Calculated properties

Q: What does HSE06@PBE give for the (001) tetragonal ReAgO4 surface (I41/a, No. 88) (thickness t = 5.7 Å)?
A: The calculated direct band gap is 3.885 eV.

Q: What does GGA-PBEsol give for the (110) surface of rock-salt LiCl (Fm-3m) (3.6 Å film)?
A: The calculated direct band gap is 5.255 eV.
Experimentally, bulk LiCl (NaCl structure, Fm-3m) has a band gap of 9.4 eV.

Q: What does HSE06 give for a two-dimensional crystal of hexagonal HfS2 (P63mc, No. 186) (4-layer slab)?
A: The calculated direct band gap is 2.817 eV.

Task: estimate the r²SCAN result for the (010) orthorhombic Al2InSb3 surface (Imm2, No. 44) (thickness t = 6.7 Å).
Answer: calculated direct band gap 0.832 eV

Q: What does GGA-PBE give for GeSe2 (Fdd2)?
A: The calculated direct band gap is 1.551 eV.
Measurements on GeSe2 (P21/c) find a band gap of 2.5 eV (crystalline).

Task: estimate the HSE06@PBE result for the (11-20) surface of Ge2STe (R3m) (10.0 Å film).
Answer: calculated direct band gap 1.028 eV

Q: What does HSE06 give for the (11-20) surface of In3P2Sb (P3m1) (4.4 Å film)?
A: The calculated direct band gap is 2.381 eV.

Task: estimate the PBE0@PBE result for a two-dimensional crystal of monoclinic ordered Sn0.75Ge0.25S2 (P2/m, No. 10) (2-layer slab).
Answer: calculated direct band gap 2.743 eV

Task: estimate the HSE06@PBE result for tetragonal ZrO2 (P42/nmc, No. 137).
Answer: calculated direct band gap 6.205 eV
Measurements on ZrO2 (tetragonal, P42/nmc) find a smallest direct gap of 5.87 eV (film, nanostructure, 5 nm layers in Al2O3 nanolaminate, Al2O3 absorption subtracted, optical transmission and reflection).

Q: What does LDA give for the (001) monoclinic Ta2O5 surface (C2/m, No. 12) (thickness t = 6.9 Å)?
A: The calculated direct band gap is 2.564 eV.
In the lab, bulk Ta2O5 (Amm2) shows a band gap of 4.0 eV (powder, diffuse reflectance).

Q: What does GGA-PBE give for the (11-20) trigonal Zn2SrAsSb surface (P3m1, No. 156) (thickness t = 6.5 Å)?
A: The calculated direct band gap is 0.641 eV.

Q: What does r²SCAN give for the (010) orthorhombic SnHfO4 surface (Pnc2, No. 30) (thickness t = 4.9 Å)?
A: The calculated direct band gap is 2.812 eV.

Task: estimate the LDA result for the (100) tetragonal YOF surface (thickness t = 5.7 Å).
Answer: calculated direct band gap 3.881 eV
When bulk YOF (R-3m) is measured, the band gap is 7.2 eV (powder).

Task: estimate the GGA-PBE result for the (100) tetragonal Bi2O2Te surface (I4/mmm, No. 139) (thickness t = 3.9 Å).
Answer: calculated direct band gap 1.406 eV

Task: estimate the GGA-PBEsol result for a (0001) slab of geikielite (TiMgO3) (thickness t = 13.9 Å).
Answer: calculated direct band gap 3.596 eV
In the lab, bulk TiMgO3 (R-3) shows a band gap of 3.7 eV (298 K).

Q: What does HSE06@PBE give for the (11-20) trigonal Ca2BaSb2 surface (P-3m1, No. 164) (thickness t = 7.6 Å)?
A: The calculated direct band gap is 1.629 eV.

Q: What does HSE06 give for the (100) surface of theta-Al2O3 (C2/m) (17.4 Å film)?
A: The calculated direct band gap is 6.152 eV.
In experiments on bulk Al2O3 (α, R-3c), the band gap is 8.7 eV (single crystal).

Q: What does HSE06@PBE give for the (100) orthorhombic ordered InSe0.5S0.5 surface (Pmn21, No. 31) (thickness t = 4.1 Å)?
A: The calculated direct band gap is 1.839 eV.

Task: estimate the HSE06 result for the (100) tetragonal Y2O2Te surface (I4/mmm, No. 139) (thickness t = 7.8 Å).
Answer: calculated direct band gap 1.387 eV

Task: estimate the PBE+D3(BJ) result for monoclinic Ge3Si3P4As2 (Cm, No. 8).
Answer: calculated direct band gap 0.525 eV

Q: What does HSE06 give for the (100) tetragonal GaIn2As3 surface (I-4m2, No. 119) (thickness t = 6.3 Å)?
A: The calculated direct band gap is 1.450 eV.

Task: estimate the LDA result for the (110) cubic GaSb surface (thickness t = 4.3 Å).
Answer: calculated direct band gap 1.285 eV
When bulk GaSb (zinc blende, F-43m) is measured, the band gap is 0.81 eV (0 K, low-temperature photoluminescence).

Q: What does HSE06 give for the (11-20) rhombohedral ordered AlP0.5As0.5 surface (R3m, No. 160) (thickness t = 5.9 Å)?
A: The calculated direct band gap is 0.938 eV.

Q: What does GGA-PBE give for rhombohedral PbSnSTe (R3m, No. 160)?
A: The calculated direct band gap is 0.303 eV.